Simulation summary

| crystal | symmetry | case | method | calculated bandgap energy [eV] | expt. |
|---|---|---|---|---|---|
| perovskite lanthanum rhodium oxide | - | - | HSE | 2.1 | band gap = 1.35 eV |
| platinum(IV) selenide | #164 | - | r2SCAN+rVV10 | 0.0 | PtSe2 (1T, P-3m1): band gap = 0.62 eV (film, bilayer, scanning tunneling spectroscopy) |
| rocksalt zirconium(IV) carbide | - | on the r2SCAN structure | HSE | 0.0 | - |
| MgTa2O6 | P42/mnm | - | r2SCAN+rVV10, corrected for spin-orbit coupling | 3.4 | band gap = 4.28 eV (absorption edge in optical transmission) |